DFT results

Within DFT (PBE), tetragonal BScSe3 (I-4m2) ((001)-plane biaxial strain: -1.5%) is found to have an atomic volume of 20 A^3/atom. Within DFT (r2SCAN), Nb5Ge3 (I4/mcm) (+1% biaxial strain in the (001) plane) is found to have an atomic volume of 17 A^3/atom. Within DFT-LDA, Sn3S2Se (P-3m1) is found to have an atomic volume of 24 A^3/atom. TiNbCo6 (P4/mmm) (+2% uniaxial strain along [001]) was studied in SevenNet-0 (machine-learned potential), where its atomic volume equals 12 A^3/atom. hexagonal Mn2SSe (P-6m2) (+1% [1-100] uniaxial strain) was studied in DFT (PBEsol), where its atomic volume equals 16 A^3/atom. Within DFT (PBEsol), cubic BaKNbO6Ti (F-43m) is found to have an atomic volume of 13 A^3/atom. cubic TiO2 (titanium oxide) (Fd-3m) ((001)-plane biaxial strain: +1.2%) was studied in LAK, where its atomic volume equals 25 A^3/atom. In experiments on unstrained TiO2 (P42/mnm), the volume is 10.38 Å³/atom (diffraction). Within SevenNet-0 (machine-learned potential), rhombohedral CaBaS2 (calcium barium sulfide) (R-3m) is found to have an atomic volume of 28 A^3/atom. Within PET-OMAD-S (machine-learned potential), rhombohedral BiGeTe2 (R-3m) (ordered, space group P2/m, 50% unlike pairs) is found to have an atomic volume of 29 A^3/atom. Al2Cu (P-3m1) was studied in DFT (PBEsol), where its atomic volume equals 14 A^3/atom. In the lab, Al2Cu (I4/mcm) shows a volume of 14.96 Å³/atom (diffraction). Within EAM (force field), Fe2Pt3Pd3 (P4mm) (-0.75% biaxial strain in the (001) plane) is found to have an atomic volume of 14 A^3/atom. orthorhombic GePt2Si (Pmc21) (+0.75% [010] uniaxial strain) was studied in DFT (PBEsol), where its atomic volume equals 16 A^3/atom.